MgZnO₂ (R3m) was studied in PET-OMat-S+D3(BJ) (machine-learned potential), where its lattice thermal conductivity (κxx + κyy + κzz)/3 at room temperature equals 44.79 W/m·K, its 300 K lattice thermal conductivity (LTC) transverse to the c axis equals 50.49 W/m·K, its lattice thermal conductivity in the c direction at room temperature equals 33.37 W/m·K and its mean phonon thermal conductivity κph at room temperature, excluding phonon-isotope scattering equals 48.95 W/m·K.
cubic diamond (C) was studied in PET-OMat-S (machine-learned potential), where its lattice thermal conductivity (κxx + κyy + κzz)/3 at room temperature equals 2216 W/m·K and its mean phonon thermal conductivity κph at room temperature, excluding phonon-isotope scattering equals 3149 W/m·K. As measured, it has a thermal conductivity of 2400 W/(m K) (single crystal, 295 K).
Within DFT-r2SCAN, BaSrAlTaO6 (F-43m) (remark: doubtful: two programs disagree under PBEsol) is found to have a lattice thermal conductivity (κxx + κyy + κzz)/3 at room temperature of 7.613 W/m·K and a mean phonon thermal conductivity κph at room temperature, excluding phonon-isotope scattering of 7.633 W/m·K.
Within DFT-r2SCAN, HfO2 (P42/nmc) (at 7.5 GPa) (remark: doubtful: two programs disagree under PBEsol) is found to have a lattice thermal conductivity (κxx + κyy + κzz)/3 at room temperature of 7.027 W/m·K, a 300 K lattice thermal conductivity (LTC) transverse to the c axis of 7.662 W/m·K, a lattice thermal conductivity in the c direction at room temperature of 5.759 W/m·K and a mean phonon thermal conductivity κph at room temperature, excluding phonon-isotope scattering of 7.036 W/m·K. In experiments on HfO2 (monoclinic, P21/c) at ambient pressure, the thermal conductivity is 1.14 W/(m K) and the thermal conductivity is 1.67 W/(m K) (311 K).
Within PET-OMat-S (machine-learned potential), CaO₂ (Immm) is found to have a lattice thermal conductivity (κxx + κyy + κzz)/3 at room temperature of 9.854 W/m·K and a mean phonon thermal conductivity κph at room temperature, excluding phonon-isotope scattering of 9.942 W/m·K.
Within rev-vdW-DF2, HfZrS₄ (P-3m1) (2/2 SL) is found to have a lattice thermal conductivity (κxx + κyy + κzz)/3 at room temperature of 8.920 W/m·K, a 300 K lattice thermal conductivity (LTC) transverse to the c axis of 12.72 W/m·K, a lattice thermal conductivity in the c direction at room temperature of 1.310 W/m·K and a mean phonon thermal conductivity κph at room temperature, excluding phonon-isotope scattering of 9.052 W/m·K.
Al₅P₃As₂ (R3m) (under biaxial strain of +1.2% in the (0001) plane) was studied in PET-OMat-S (machine-learned potential), where its lattice thermal conductivity (κxx + κyy + κzz)/3 at room temperature equals 42.20 W/m·K, its 300 K lattice thermal conductivity (LTC) transverse to the c axis equals 50.43 W/m·K and its mean phonon thermal conductivity κph at room temperature, excluding phonon-isotope scattering equals 42.20 W/m·K.
antifluorite Na₂S (Fm-3m) was studied in DFT-PBEsol, where its lattice thermal conductivity (κxx + κyy + κzz)/3 at room temperature equals 6.156 W/m·K and its mean phonon thermal conductivity κph at room temperature, excluding phonon-isotope scattering equals 6.174 W/m·K.
Within DFT-PBEsol, CdBe₄Te₅ (I-4m2) (remark: doubtful) is found to have a lattice thermal conductivity (κxx + κyy + κzz)/3 at room temperature of 11.56 W/m·K, a 300 K lattice thermal conductivity (LTC) transverse to the c axis of 14.63 W/m·K and a mean phonon thermal conductivity κph at room temperature, excluding phonon-isotope scattering of 12.67 W/m·K.
Mg₃BN₃ (P6₃/m) (pressurized to 9 GPa) was studied in PET-OMAD-S (machine-learned potential), where its lattice thermal conductivity (κxx + κyy + κzz)/3 at room temperature equals 23.26 W/m·K, its 300 K lattice thermal conductivity (LTC) transverse to the c axis equals 20.79 W/m·K, its lattice thermal conductivity in the c direction at room temperature equals 28.19 W/m·K and its mean phonon thermal conductivity κph at room temperature, excluding phonon-isotope scattering equals 24.24 W/m·K.
Within PET-OMat-S (machine-learned potential), Si (C2/m) is found to have a lattice thermal conductivity (κxx + κyy + κzz)/3 at room temperature of 57.64 W/m·K and a mean phonon thermal conductivity κph at room temperature, excluding phonon-isotope scattering of 59.72 W/m·K. In the lab, Si (diamond cubic, Fd-3m) shows a thermal conductivity of 150 W/(m K) (300 K).
Within PET-OMAD-S (machine-learned potential), wurtzite ZnS (P63mc) (+1% biaxial strain in the (10-10) plane) is found to have a lattice thermal conductivity (κxx + κyy + κzz)/3 at room temperature of 38.03 W/m·K, a 300 K lattice thermal conductivity (LTC) transverse to the c axis of 37.64 W/m·K, a lattice thermal conductivity in the c direction at room temperature of 38.79 W/m·K and a mean phonon thermal conductivity κph at room temperature, excluding phonon-isotope scattering of 42.67 W/m·K. In experiments on unstrained ZnS (F-43m), the thermal conductivity is 27 W/(m K) (300 K). In experiments on unstrained ZnS (sphalerite, F-43m), the thermal conductivity is 26.6 W/(m K). In experiments on unstrained ZnS (wurtzite, P63mc), the thermal conductivity is 27 W/(m K) (in the basal plane).
Rb₂Mg₂AsSb (P4mm) was studied in PET-MAD-S 1.6 (machine-learned potential) (remark: doubtful), where its lattice thermal conductivity (κxx + κyy + κzz)/3 at room temperature equals 2.495 W/m·K, its 300 K lattice thermal conductivity (LTC) transverse to the c axis equals 3.224 W/m·K, its lattice thermal conductivity in the c direction at room temperature equals 1.037 W/m·K and its mean phonon thermal conductivity κph at room temperature, excluding phonon-isotope scattering equals 2.529 W/m·K.
BeZn3S3Se (R3m) was studied in DFT-PBEsol (remark: doubtful), where its lattice thermal conductivity (κxx + κyy + κzz)/3 at room temperature equals 16.53 W/m·K, its 300 K lattice thermal conductivity (LTC) transverse to the c axis equals 16.05 W/m·K and its mean phonon thermal conductivity κph at room temperature, excluding phonon-isotope scattering equals 17.47 W/m·K.
Within PET-OMat-S (machine-learned potential), SiTe₂ (I-42d) (uniaxial strain ∥ [001]: +0.8%) is found to have a lattice thermal conductivity (κxx + κyy + κzz)/3 at room temperature of 1.504 W/m·K, a 300 K lattice thermal conductivity (LTC) transverse to the c axis of 1.465 W/m·K, a lattice thermal conductivity in the c direction at room temperature of 1.583 W/m·K and a mean phonon thermal conductivity κph at room temperature, excluding phonon-isotope scattering of 1.539 W/m·K.
Within PET-MAD-S 1.6 (machine-learned potential), ZnO (P3m1) is found to have a lattice thermal conductivity (κxx + κyy + κzz)/3 at room temperature of 36.71 W/m·K, a 300 K lattice thermal conductivity (LTC) transverse to the c axis of 37.15 W/m·K, a lattice thermal conductivity in the c direction at room temperature of 35.84 W/m·K and a mean phonon thermal conductivity κph at room temperature, excluding phonon-isotope scattering of 41.08 W/m·K. In the lab, ZnO (P63mc) shows a thermal conductivity of 54 W/(m K) (single crystal, along c, 300 K). In the lab, ZnO (wurtzite, P63mc) shows a thermal conductivity of 0.54 W/(cm K) (approximate value) and a thermal conductivity of 60 W/(m K) (in the basal plane).
O3-NaCoO₂ (under biaxial strain of +2% in the (0001) plane) was studied in PET-MAD-S 1.6+D3(BJ) (machine-learned potential), where its lattice thermal conductivity (κxx + κyy + κzz)/3 at room temperature equals 37.24 W/m·K, its 300 K lattice thermal conductivity (LTC) transverse to the c axis equals 49.09 W/m·K, its lattice thermal conductivity in the c direction at room temperature equals 13.54 W/m·K and its mean phonon thermal conductivity κph at room temperature, excluding phonon-isotope scattering equals 37.26 W/m·K. Measurements on unstrained NaCoO2 (R-3m) find a thermal conductivity of 37 W/(m K) (in the basal plane, 300 K).
Within PET-MAD-S 1.6 (machine-learned potential), Al₅AsSb₄ (R3m) (pressurized to 1 GPa) is found to have a lattice thermal conductivity (κxx + κyy + κzz)/3 at room temperature of 29.52 W/m·K, a 300 K lattice thermal conductivity (LTC) transverse to the c axis of 32.04 W/m·K and a mean phonon thermal conductivity κph at room temperature, excluding phonon-isotope scattering of 30.03 W/m·K.
Mg3ZnO4 (P3m1) (-0.75% biaxial strain in the (0001) plane) was studied in DFT-r2SCAN, where its lattice thermal conductivity (κxx + κyy + κzz)/3 at room temperature equals 43.62 W/m·K, its 300 K lattice thermal conductivity (LTC) transverse to the c axis equals 54.02 W/m·K, its lattice thermal conductivity in the c direction at room temperature equals 22.82 W/m·K and its mean phonon thermal conductivity κph at room temperature, excluding phonon-isotope scattering equals 47.65 W/m·K.
Within DFT-r2SCAN, BeZn₅S₆ (P3m1) (remark: doubtful) is found to have a lattice thermal conductivity (κxx + κyy + κzz)/3 at room temperature of 18.32 W/m·K, a 300 K lattice thermal conductivity (LTC) transverse to the c axis of 19.54 W/m·K and a mean phonon thermal conductivity κph at room temperature, excluding phonon-isotope scattering of 19.78 W/m·K.
Ge was studied in PET-MAD-S 1.6 (machine-learned potential), where its lattice thermal conductivity (κxx + κyy + κzz)/3 at room temperature equals 47.52 W/m·K and its mean phonon thermal conductivity κph at room temperature, excluding phonon-isotope scattering equals 52.28 W/m·K. In the lab, it shows a thermal conductivity of 58.6 W/(m K) (diamond).
In4GaAs2P3 (R3m) was studied in DFT-PBEsol (remark: doubtful), where its lattice thermal conductivity (κxx + κyy + κzz)/3 at room temperature equals 15.40 W/m·K, its lattice thermal conductivity in the c direction at room temperature equals 11.42 W/m·K and its mean phonon thermal conductivity κph at room temperature, excluding phonon-isotope scattering equals 15.47 W/m·K.
MgCd₂S₃ (P-3m1) was studied in PET-OMAD-S (machine-learned potential), where its lattice thermal conductivity (κxx + κyy + κzz)/3 at room temperature equals 1.871 W/m·K, its 300 K lattice thermal conductivity (LTC) transverse to the c axis equals 1.932 W/m·K, its lattice thermal conductivity in the c direction at room temperature equals 1.749 W/m·K and its mean phonon thermal conductivity κph at room temperature, excluding phonon-isotope scattering equals 1.878 W/m·K.
NiAs-type BaO (P63/mmc) was studied in DFT-PBEsol (remark: doubtful: two programs disagree under PBEsol), where its lattice thermal conductivity (κxx + κyy + κzz)/3 at room temperature equals 4.234 W/m·K, its lattice thermal conductivity in the c direction at room temperature equals 4.832 W/m·K and its mean phonon thermal conductivity κph at room temperature, excluding phonon-isotope scattering equals 4.244 W/m·K. As measured, BaO (Fm-3m) has a thermal conductivity of 2.3 W/(m K) (300 K) and a thermal conductivity of 3 W/(m K) (ceramic, 298 K).
Within PET-OMAD-S (machine-learned potential), Y₂CN₂O₂ (P-3m1) is found to have a lattice thermal conductivity (κxx + κyy + κzz)/3 at room temperature of 8.401 W/m·K, a 300 K lattice thermal conductivity (LTC) transverse to the c axis of 9.729 W/m·K, a lattice thermal conductivity in the c direction at room temperature of 5.746 W/m·K and a mean phonon thermal conductivity κph at room temperature, excluding phonon-isotope scattering of 8.405 W/m·K.
Within PET-OMat-S (machine-learned potential), AlN (F-43m) (-3% biaxial strain in the (001) plane) is found to have a lattice thermal conductivity (κxx + κyy + κzz)/3 at room temperature of 310.5 W/m·K, a 300 K lattice thermal conductivity (LTC) transverse to the c axis of 303.4 W/m·K, a lattice thermal conductivity in the c direction at room temperature of 324.7 W/m·K and a mean phonon thermal conductivity κph at room temperature, excluding phonon-isotope scattering of 311.0 W/m·K. Experimentally, unstrained AlN (P63mc) has a thermal conductivity of 285 W/(m K) (295 K) and a thermal conductivity of 285 W/(m K) (300 K). Experimentally, unstrained AlN (phase not stated) has a thermal conductivity of 254 W/(m K) (ceramic, 293 K, sintered 24 h at 1900 C with Y2O3, grain boundary phase eliminated, 0.04 wt% O, laser flash).
cubic SrCl₂ was studied in DFT-r2SCAN, where its lattice thermal conductivity (κxx + κyy + κzz)/3 at room temperature equals 2.908 W/m·K and its mean phonon thermal conductivity κph at room temperature, excluding phonon-isotope scattering equals 2.931 W/m·K. Measurements on it find a thermal conductivity of 2.3 W/(m K) (300 K).
Y3LuNi4Sb4 (P-43m) was studied in DFT-PBEsol, where its lattice thermal conductivity (κxx + κyy + κzz)/3 at room temperature equals 6.018 W/m·K and its mean phonon thermal conductivity κph at room temperature, excluding phonon-isotope scattering equals 6.099 W/m·K.
α-Sn (under biaxial strain of +3% in the (001) plane) was studied in DFT-r2SCAN, where its lattice thermal conductivity (κxx + κyy + κzz)/3 at room temperature equals 20.63 W/m·K, its 300 K lattice thermal conductivity (LTC) transverse to the c axis equals 21.63 W/m·K, its lattice thermal conductivity in the c direction at room temperature equals 18.61 W/m·K and its mean phonon thermal conductivity κph at room temperature, excluding phonon-isotope scattering equals 21.71 W/m·K. Measurements on unstrained Sn (I41/amd) find a thermal conductivity of 74 W/(m K) (in the basal plane, 300 K) and a thermal conductivity of 51.8 W/(m K) (single crystal, along c, 298 K). Measurements on unstrained Sn (white, I41/amd) find a thermal conductivity of 62.8 W/(m K) (273 K).
wurtzite ZnTe (P6₃mc) was studied in DFT-r2SCAN, where its lattice thermal conductivity (κxx + κyy + κzz)/3 at room temperature equals 17.32 W/m·K, its 300 K lattice thermal conductivity (LTC) transverse to the c axis equals 17.18 W/m·K and its mean phonon thermal conductivity κph at room temperature, excluding phonon-isotope scattering equals 17.96 W/m·K. Experimentally, ZnTe (F-43m) has a thermal conductivity of 0.18 W/(cm K), or 18 W/(m K) (300 K, lattice part).
Within PET-MAD-S 1.6 (machine-learned potential), Ga₃AlAs₄ (Amm2) is found to have a lattice thermal conductivity (κxx + κyy + κzz)/3 at room temperature of 31.50 W/m·K and a mean phonon thermal conductivity κph at room temperature, excluding phonon-isotope scattering of 32.10 W/m·K.
Within PET-MAD-S 1.6 (machine-learned potential), Mg₃CdTe₄ (P-43m) is found to have a lattice thermal conductivity (κxx + κyy + κzz)/3 at room temperature of 6.900 W/m·K and a mean phonon thermal conductivity κph at room temperature, excluding phonon-isotope scattering of 7.102 W/m·K.